1. tetragonal CaCuF₄ [I4/mcm]: r2SCAN+rVV10 site magnetic moment (max.) 0.77 μ_B, spontaneous magnetization 0.00 T, energy change from FM to the most stable non-FM ordering -2 meV per magnetic atom
2. tetragonal BaMn₂P₂ [I4/mmm]: DFT-r2SCAN site magnetic moment (max.) 3.70 μ_B, spontaneous magnetization 0.00 T; vs lab value: ordered moment 4.2 μB (ThCr2Si2-type tetragonal, powder, for Mn, neutron diffraction)